Q: What does PBE+D3(BJ) give for InB7N8 (space group Pmm2)?
A: The ρ is 3.046 g/cc, the ⟨d_NN⟩ is 1.502 Å, the lattice parameter a is 2.619 Å, the b is 13.32 Å, the cell parameter along the c axis is 4.728 Å and the mean distance between the indium site and the 3 closest atoms is 1.785 Å.

Q: What does PBEsol give for rhombohedral Ru4GeSn3 (space group R3, rhombohedral)?
A: The ΔH_f is -0.10 eV atom⁻¹.

Q: What does PBE give for a sheet of VPt2S6 (lattice parameters set to VPt2Se6 values)?
A: The magnetic moment per atom is 0.11 μB/atom.

Q: What does SevenNet-0 (machine-learned potential) give for cubic ThY (space group Pm-3m, cubic)?
A: The ΔH_f is 0.13 eV atom⁻¹.

Task: estimate the PBE+D3(BJ) result for trigonal ReSSe (space group P3m1, trigonal).
Answer: ρ 9.209 g/cc, ⟨d_NN⟩ 2.451 Å, lattice parameter a 3.150 Å, cell parameter along the c axis 24.94 Å and mean distance between the rhenium site and the 6 closest atoms 2.470 Å

Task: estimate the PBEsol result for ZrSiCSn (space group P3m1) (remark: doubtful: the cell's symmetry or starting geometry may have kept it from a lower structure).
Answer: density of states within about 0.2 eV of the Fermi energy 0.547 states/eV per atom

Experiment gives unstrained TiO2 (anatase, I41/amd) a = 3.776, c = 9.486 Å and a density of 3.9 g/cm³ (specific gravity).
Q: What does PBE give for TiO2 (anatase) (uniaxial [110] strain of +0.5%)?
A: The lattice parameter a is 3.809 Å, the cell parameter along the c axis is 9.690 Å, the ρ is 3.774 g/cc, the ⟨d_NN⟩ is 1.950 Å, the shortest O–X distance (X in the first shell) is 1.950 Å and the longest O bond length in the first coordination shell is 2.003 Å.

Task: estimate the optB88-vdW result for trigonal MnZnSe2 (space group P-3m1, trigonal).
Answer: atomic volume 20.0 Å³/atom

Task: estimate the rev-vdW-DF2 result for orthorhombic WMo3S8 (space group Pmm2, orthorhombic) (remark: doubtful).
Answer: m_e* 0.70 m_e

Task: estimate the PBE+D3(BJ) result for rhombohedral Ta2SSe3 (space group R3m, rhombohedral).
Answer: ΔH_f -0.91 eV atom⁻¹

Q: What does PBEsol give for γ-MoC (space group P-6m2) (at 10 GPa)?
A: The atomic volume is 9.9 Å³/atom.

Experiment gives VN (Fm-3m) a density of 6.13 g/cm³ (298 K) and a = 4.14 Å (cF8).
Q: What does PBE give for rock-salt VN (space group Fm-3m)?
A: The ρ is 6.124 g/cc, the ⟨d_NN⟩ is 2.065 Å, the lattice parameter a is 4.130 Å and the mean distance between the vanadium site and the 6 closest atoms is 2.065 Å.

Task: estimate the SevenNet-0 (machine-learned potential) result for a sheet of Hf3S4Se2 (+0.5% in-plane uniaxial strain perpendicular to the shortest lattice vector).
Answer: strain energy E_s 0.172 meV atom⁻¹ and uniaxial membrane stress (negative in compression) 0.281 N/m

Task: estimate the MS2 result for rhombohedral LiGaSTe (space group R3m, rhombohedral).
Answer: directionally averaged hole effective mass (harmonic mean) 0.332 m_e

Task: estimate the PET-OMat-S (machine-learned potential) result for hexagonal HfSTe (space group P-6m2, hexagonal) (remark: doubtful: it includes the strain energy of another functional's geometry).
Answer: ΔH_f -0.96 eV atom⁻¹

Task: estimate the r²SCAN+D3(BJ) result for HgGeO3 (space group R32).
Answer: calculated bandgap energy 0.00 eV

Task: estimate the PBE+D3(BJ) result for trigonal Au2NaClBr2 (space group P3m1, trigonal).
Answer: calculated bandgap energy 0.00 eV

Task: estimate the PBE+D3(BJ) result for monoclinic Ge3Si3N8 (space group Pm, monoclinic).
Answer: m_e* 0.40 m_e

Task: estimate the PBE+D3(BJ) result for trigonal In2Ga6Se5S3 (space group P3m1, trigonal) (uniaxial [11-20] strain of -0.8%).
Answer: directionally averaged hole effective mass (harmonic mean) 0.277 m_e, strain energy E_s 0.432 meV atom⁻¹ and uniaxial stress (+ tensile, − compressive) -0.660 GPa

Experiment gives MgO (Fm-3m) a volume of 9.35 Å³/atom (300 K, diffraction).
Q: What does r2SCAN give for MgO?
A: The atomic volume is 9.3 Å³/atom.

Task: estimate the LDA result for hexagonal RuPBr (space group P-6m2, hexagonal).
Answer: magnetic moment per atom 0.33 μB/atom

Task: estimate the r²SCAN+rVV10 result for hexagonal GaBNP (space group P-6m2, hexagonal) (remark: doubtful).
Answer: density of states within about 0.2 eV of the Fermi energy 0.180 states/eV per atom

Q: What does PBE give for rhombohedral MoAg (space group R-3m, rhombohedral) (lattice parameters set to MoCu values)?
A: The calculated bandgap energy is 0.00 eV.

Q: What does CHGNet 0.3.0 (machine-learned potential) give for tetragonal Pb2FeNbO6 (space group P4/mmm, tetragonal) ((001) in-plane biaxial strain of +2.4%) (remark: not the ground state)?
A: The strain energy E_s is 11.18 meV atom⁻¹ and the average in-plane stress (σ_xx + σ_yy)/2 (tensile > 0) is 5.325 GPa.

Task: estimate the LDA result for cubic K2TeBr6 (space group Fm-3m, cubic) (2 GPa).
Answer: lattice parameter a 10.11 Å, ρ 4.405 g/cc, ⟨d_NN⟩ 2.857 Å and mean distance between the tellurium site and the 6 closest atoms 2.651 Å

Q: What does LDA give for a sheet of BiSbIBr5 (in-plane ε_xx = ε_yy = +0.75%) (remark: doubtful)?
A: The E_vac − E_CBM is 4.71 eV.

Q: What does WC give for rhombohedral LuAlO3 (space group R3c, rhombohedral)?
A: The calculated minimum direct band gap is 5.057 eV.

Q: What does r2SCAN give for tetragonal In3GaTe4 (space group I422, tetragonal) (1.5 GPa)?
A: The change in cell volume is -5.502 %.

In the lab, BaCo2As2 (I4/mmm) shows a band gap of 0 eV (a metal, no gap).
Q: What does PBE give for ThCr2Si2-type BaCo2As2 (ferromagnetic (110) planes stacked antiferromagnetically)?
A: The calculated bandgap energy is 0.00 eV.

Q: What does PBEsol give for orthorhombic HfZrTiO6 (space group Imm2, orthorhombic)?
A: The atomic volume is 10.2 Å³/atom.

Task: estimate the vdW-DF-cx result for a sheet of InGaSSe (+4.8% uniaxial strain in its plane, at right angles to a shortest lattice vector) (remark: doubtful).
Answer: E_vac − E_CBM 5.11 eV

Task: estimate the PBEsol result for a sheet of HfZrO4.
Answer: frequency of the lowest Γ-point optical mode (negative values denote imaginary frequencies) 65.64 cm-1